SrTeF<sub>6</sub> (C2/m) by HSE → atomic volume 22.7 Å3/atom
InGa<sub>2</sub>Ge (R-3m) by HSE → atomic volume 20.9 Å3/atom
Y<sub>4</sub>Ru<sub>3</sub>Pd (P4/mmm) by r2SCAN+SOC → atomic volume 19.9 Å3/atom
wolframite-type ScTaO4 (P2/c), +1% uniaxial strain along [100] by PET-OMat-S+D3(BJ) (machine-learned potential) → atomic volume 11.8 Å3/atom
In<sub>2</sub>SiBi<sub>2</sub> (C2/m) by GGA-PBEsol → atomic volume 27.4 Å3/atom
La2AuAg3 (Pmm2) by GGA-PBEsol → atomic volume 23.4 Å3/atom
SnHg<sub>3</sub>STe<sub>3</sub> (Pmm2) by r²SCAN → atomic volume 27.7 Å3/atom
Cr3Si-type Nb<sub>3</sub>Rh by PET-OMat-S (machine-learned potential) → atomic volume 17.3 Å3/atom; vs experiment: volume = 16.73 Å³/atom (diffraction)